KCuC2 (space group P4/mmm) was studied in SevenNet-0 (machine-learned potential) (remark: without LO-TO splitting), where its highest zone-center phonon frequency equals 1922 cm-1. As measured, KCuC2 (P42/mmc) has a highest zone-centre phonon of 1959 cm⁻¹ (powder, Raman).
Ni3Al5 (space group C2/m) was studied in EAM (force field) (remark: without LO-TO splitting), where its highest zone-center phonon frequency equals 394 cm-1.
cesium tellurium iodide (Cs₂TeI₆) (space group Fm3̄m) was studied in r2SCAN+D3(BJ)-ATM (remark: without LO-TO splitting), where its highest zone-center phonon frequency equals 158 cm-1.
Ir₆PdSn₄ (space group P3m1) was studied in PET-OMat-S (machine-learned potential) (remark: without LO-TO splitting), where its highest zone-center phonon frequency equals 220 cm-1.
ordered HfS₁.₅Se₀.₅ (space group C2/m) was studied in PET-MAD-S 1.6+D3(BJ) (machine-learned potential) (remark: without LO-TO splitting), where its highest zone-center phonon frequency equals 318 cm-1.
GaGeLiO₄ (space group I4̄) was studied in PBEsol (remark: without LO-TO splitting), where its highest zone-center phonon frequency equals 781 cm-1.
Within MACE-MPA-0 (machine-learned potential), Hf4N5 (space group C2/m) (remark: without LO-TO splitting) is found to have a highest zone-center phonon frequency of 663 cm-1.
Au₂InTi₃ (space group P4/mmm) was studied in PET-OMat-S (machine-learned potential) (remark: without LO-TO splitting), where its highest zone-center phonon frequency equals 233 cm-1.
Within PET-OMat-S (machine-learned potential), Ag2HgPbS2Te2 (space group Aem2) (remark: without LO-TO splitting) is found to have a highest zone-center phonon frequency of 248 cm-1.
In₃P₂Sb (space group I4/mmm) was studied in PBEsol (remark: without LO-TO splitting), where its highest zone-center phonon frequency equals 243 cm-1. In the lab, In3P2Sb (alloy, F-43m) shows a highest zone-centre phonon of 295 cm⁻¹ (film, room-temperature Raman scattering).
Within SOGGA, AsKNaRb (space group P6₃mc) (remark: without LO-TO splitting) is found to have a highest zone-center phonon frequency of 162 cm-1.
Within MACE-MPA-0 (machine-learned potential), GdGe₂Mg₄Ni (space group R3̄m) (remark: without LO-TO splitting) is found to have a highest zone-center phonon frequency of 239 cm-1.
Within SOGGA11, OsV₂ (space group P3̄m1) (remark: without LO-TO splitting) is found to have a highest zone-center phonon frequency of 304 cm-1.
Within r2SCAN, ordered Ba₀.₅Sr₀.₅TiO₃ (space group Pmm2) (remark: without LO-TO splitting) is found to have a highest zone-center phonon frequency of 780 cm-1.
Within MACE-MPA-0 (machine-learned potential), Ta2Co3Al (space group Cmmm) (remark: without LO-TO splitting) is found to have a highest zone-center phonon frequency of 357 cm-1.
Within MACE-MPA-0 (machine-learned potential), F₄K₂O₂Ru (space group C2/m) (remark: without LO-TO splitting) is found to have a highest zone-center phonon frequency of 899 cm-1.